At the DFT-PBEsol level, rhombohedral sodium niobate (R3c, no. 161) shows an average volume per atom of 12.0 Å³/atom. Experimentally, NaNbO3 (R3c) has a volume of 11.93 Å³/atom (84 K, diffraction). At the DFT-HSE06 level, delafossite CuLaO2 shows a calculated band-gap energy of 3.94 eV. At the DFT-PBEsol level, cadmium metastannate (R32, no. 155) shows an electron band mass of 0.14 m0. According to DFT-r2SCAN, CN4Zr5 (R-3m, no. 166) has a density of states within about 0.2 eV of the Fermi energy of 0.325 states/eV per atom.